Simulation summary

Boltzmann transport with scattering in proportion to the density of states (r2SCAN's bands fitted to HSE06's, with spin-orbit coupling) predicts that BaSe2 [C2/c] (temperature: 600, bands: hse06, doping: 19) has an n-type Seebeck coefficient S (10¹⁹ cm⁻³, 600 K, DOS-proportional scattering) of -471 μV K⁻¹ and a Seebeck coefficient α at nh = 10¹⁹ cm⁻³ and T = 600 K with relaxation time τ ∝ 1/DOS of 500 μV K⁻¹.
an optimally tuned hybrid (PBE-based) predicts that B3 BeS has a computed difference between the minimum direct gap and the fundamental gap with the optimally tuned hybrid functional of 2.78 eV, a tuned short-range exact-exchange mixing parameter of 36.2 % and a mean-square spread of the Wannier orbital chosen for optimal tuning of 1.84 Å².
r2SCAN+rVV10 predicts that MoO3 [R3c] has a ρ of 4.66 g/cm³, a formation energy with respect to competing phases of 16 meV per atom and an E_coh of 5.72 eV atom⁻¹. Experimentally, MoO3 (orthorhombic, Pnma) has a density of 4.71 g/cm³ and a cohesive energy of 2136 kJ/mol (atomization energy at 0 K).
rev-vdW-DF2 gives SnTe4 [R-3m] a ρ of 6.52 g/cm³, a formation energy with respect to competing phases of 43 meV per atom and a N(EF) of 0.23 per eV per atom.
r2SCAN predicts that Zn3As2S6 [I-43m] has a ρ of 3.43 g/cm³, a formation energy with respect to competing phases of 28 meV per atom and an E_coh of 3.12 eV atom⁻¹.
r2SCAN gives CrFeAl4 [P4/mmm] a mean atomic volume of 13 A^3/atom.
r2SCAN predicts that Ra4Ba2Hf5TiO18 [P-3m1] has a modulus of rigidity (G) of 108 GPa and an E of 267 GPa.
r2SCAN+rVV10 predicts that NaLiCuAsS4 [I-4] has a ρ of 3.03 g/cm³ and an E_coh of 3.50 eV atom⁻¹.
HISS predicts that CuMg2AlSe4 [I-42m] has a computed HISS band gap of 3.25 eV and a computed difference between the lowest direct and fundamental band gaps (E_dir − Eg) in HISS of 0.00 eV.
r2SCAN gives La6Ni3Pd3P16S [P-43n] a mean atomic volume of 19 A^3/atom.
r2SCAN+rVV10 gives Ag3AuSb4Te4 [Pc] a modulus of rigidity (G) of 20 GPa and an E of 51 GPa.
r2SCAN predicts that Cd4SeS3 [Pmn21] has an a-axis lattice thermal conductivity at 300 K (r2SCAN, phonon BTE) of 7.76 W m-1 K-1, a lattice contribution to the thermal conductivity along b at 300 K (Boltzmann transport, r2SCAN meta-GGA) of 7.77 W m-1 K-1, a lattice thermal conductivity along the c axis at 300 K (BTE, r2SCAN) of 8.37 W m-1 K-1, a r2SCAN BTE mean free path Λ50 at 50% thermal conductivity accumulation at 300 K of 238.1 nm, an isotopically pure average lattice thermal conductivity at 300 K (r2SCAN, BTE) of 8.14 W m-1 K-1 and a relative weight of four-phonon processes in the scattering of heat-conducting phonons at 300 K (r2SCAN Boltzmann transport) of 30.1 %.
r2SCAN gives NpNbO6 [P-1] (spin-restricted) a mean atomic volume of 16 A^3/atom.
HSE06 gives Tl2InGaTe4 [I-42m] a computed direct gap Eg^dir of 1.02 eV. As measured, Tl2InGaTe4 (alloy, I4/mcm) has a band gap of 0.88 eV (photocurrent spectrum).
HSEsol predicts that CdAlGe3Si3AsS [R3m] has a computed energy gap of 1.0 eV.
r2SCAN+rVV10 gives B6As2P [Fddd] an enthalpy of formation of -0.2 eV atom⁻¹.
r2SCAN gives a Rh3GaBi2(20-21) slab [P-62m] a workfunction of 4.4 eV.
r2SCAN gives FeAl3N4 [P63mc] (temperature: 300) (remark: without scattering by spins) a phonon thermal conductivity κph in the direction where it is highest, from the Boltzmann equation with r2SCAN at 300 K of 121.09 W m-1 K-1, an isotopically pure average lattice thermal conductivity at 300 K (r2SCAN, BTE) of 120.07 W m-1 K-1, an a-axis lattice thermal conductivity at 300 K (r2SCAN, phonon BTE) of 117.01 W m-1 K-1, a lattice contribution to the thermal conductivity along b at 300 K (Boltzmann transport, r2SCAN meta-GGA) of 117.01 W m-1 K-1 and a lattice thermal conductivity along the c axis at 300 K (BTE, r2SCAN) of 121.09 W m-1 K-1.
HSE06 gives InTaO2F4 [P2_1/c] an optical permittivity ε_opt of 2.97, a wavenumber of the lowest optical phonon at the Γ point of -143 cm⁻¹ and a highest Γ-point phonon frequency including LO–TO splitting of 991 cm⁻¹.
r2SCAN, from the optical spectrum gives Cs2BaSb [F-43m] a ħω_p (Drude) of 3.34 eV.
r2SCAN predicts that MnRuSn [Cmcm] has an enthalpy of formation of -0.1 eV atom⁻¹.
r2SCAN gives TiCoB4 [Pbam] a mean atomic volume of 8 A^3/atom.
HSE06 predicts that MgCdZnAs2 [I4_1/acd] has a computed direct gap Eg^dir of 1.10 eV.
ensemble Monte Carlo (on r2SCAN's valleys corrected by HSE06) predicts that Zn3Be2S5 [C2] has a drop in electron drift velocity from its peak to its value at twice the peak field of 15 %, a peak electron drift velocity of 1.39 10⁷ cm/s, an electric field to reach 90% of the maximum electron drift velocity of 130 kV/cm, a longitudinal electron mobility (∥ E, Monte Carlo) of 220 cm²/(V s), an ensemble-averaged electron energy at a field strength of 100 kV/cm of 0.091 eV and an average electron velocity over the first 50 nm at 100 kV/cm of 1.08 10⁷ cm/s.